Computed values

As measured, unstrained MnMoO4 (C2/m) has a volume of 14.23 Å³/atom (diffraction). Calculations on MnMoO4 in Cmmm (-0.5% biaxial strain in the (010) plane) with PET-OMat-S (machine-learned potential) yield a volume of 11.4 Å³ per atom.
Calculations on Co1 Hf1 Ni1 Si2 in I-4m2 with PBEsol yield a volume of 13.1 Å³ per atom.